crystal  space group  expt.  functional  computed VBM–CBM gap [eV]
Ta$_{4}$CaO$_{11}$  P6$_{3}$22  band gap 4.5 eV (optical transmission)  HSE06  5.14
TlPbI$_{3}$ (thallium lead iodide)  Cmcm  band gap 2.25 eV (single crystal)  HSE06  2.86
cotunnite-type calcium hydride  Pnma  -  vdW-DF-cx  3.01
hexagonal lanthanum bromide  -  optical gap 5.4 eV (10 K, synchrotron luminescence excitation spectra)  MS2  3.66